| formula | symmetry | case | expt. | functional | cell volume per atom [A^3/atom] |
|---|---|---|---|---|---|
| IrV2NbO8 | C2/m | - | - | DFT (PBE) | 11 |
| K₂ClI | P4/mmm | - | - | DFT (PBE) | 40 |
| HgCdSTe | P3m1 | -0.8% biaxial strain in the (0001) plane | - | Stillinger-Weber (force field) | 29 |
| chromium silicide (CrSi) | P6₃/mmc | spins alternating (11-20) planes | CrSi (P213): volume = 12.33 Å³/atom (diffraction) | DFT (PBE) | 17 |
| HfZr intermetallic | P6̄m2 | +3% biaxial strain in the (0001) plane | - | PET-MAD-S 1.6 (machine-learned potential) | 24 |
| Mo₂NbS₃Se₃ | P3m1 | +1.5% biaxial strain in the (0001) plane | - | r2SCAN+D3(BJ) | 20 |
| Ta2AsP | Imm2 | -3% biaxial strain in the (001) plane | - | DFT (r2SCAN) | 16 |
| lead nickel tungsten oxide (Pb₂NiWO₆) | Fm3̄m | - | - | DFT (r2SCAN) | 13 |
| lithium molybdenum iron phosphide (Li₄MoFe₃P₄) | Amm2 | - | - | MACE-MPA-0 (machine-learned potential) | 14 |
| gallium ruthenium carbide (Ga₃RuC₄) | Immm | - | - | DFT (PBEsol) | 11 |
| thiospinel Ti₂CuS₄ | - | +1% biaxial strain in the (001) plane | unstrained Ti2CuS4 (Fd-3m): volume = 17.89 Å³/atom (293 K, diffraction) | GFN1-xTB (tight binding) | 18 |
| K3W4O12 | Im-3m | at 16 GPa | - | MACE-MPA-0 (machine-learned potential) | 12 |